Computed values

PET-OMAD-S (machine-learned potential) gives Pb₂ZrTiO₆ (I4mm) (ε_biax = +1% in the (001) plane) a volume of 13.4 Å³ per atom.

rev-vdW-DF2 predicts that Ge₂As₂Te₅ (P3̄m1) (ε_biax = +1.6% in the (0001) plane) has a strain normal to the (0001) plane of -1.745 %.

In experiments on YB6 (Pm-3m), the density is 3.7 g/cm³ and a = 4.113 Å (cubic, CsCl type). PBE predicts that YB6 (Pm-3m) has a density of 3.711 g/cm³, a mean distance to the nearest neighbour of 1.827 Å, a lattice constant a of 4.098 Å and a mean distance from the Y site to its 24 nearest neighbours of 3.010 Å.

LDA predicts that PtRu₂CoSi₄ (Pm) has a formation energy of -0.65 eV per atom.

LDA gives Pd₂NiCd (Pmm2) (alternating spin-up and spin-down (001) planes) a magnetic moment of 0.00 μB per atom.

r²SCAN+rVV10 predicts that AlB₃N₄ (C2/m) (ε_biax = -1% in the (001) plane) (remark: doubtful: the cell may not be fully relaxed) has a computed smallest direct gap of 3.013 eV.

PBE gives a free-standing 2D crystal of InGaSSe (remark: doubtful) an electron affinity of 4.69 eV.

PBEsol predicts that Zn₂SSe (R3m) has a volume of 20.8 Å³ per atom.

PBEsol gives MgCdHF₃ (Cmcm) a computed band gap of 4.14 eV.

In the lab, MnPS3 (C2/m) shows an optical gap of 3.0 eV (monoclinic). rSCAN predicts that MnPS₃ (C2/m) has a computed smallest direct gap of 2.003 eV.

Experimentally, CdS (F-43m) at ambient pressure has a volume of 24.81 Å³/atom (diffraction). SevenNet-l3i5 (machine-learned potential) predicts that zinc-blende CdS (F4̄3m) (at p = 4 GPa) has a volume of 24.6 Å³ per atom.

PBE gives a sheet of WMoS2Se2 (-0.8% biaxial strain in its plane) an electron affinity of 3.73 eV.

LDA predicts that a free-standing 2D crystal of SnSb₂Te₄ (uniaxial strain of +6% in the sheet plane, transverse to the shortest primitive vector) has an ionization energy of 5.10 eV.

PBEsol gives Rh4Ti3Al (Im-3m) a formation energy of -0.82 eV per atom.

LDA gives a free-standing 2D crystal of CoC₂N₂S₂ (+2% in-plane biaxial strain) a work function of 4.74 eV.

SevenNet-l3i5 (machine-learned potential) gives KBiNb₂O₆ (P4/mmm) (remark: without LO-TO splitting) a highest zone-center phonon of 641 cm⁻¹.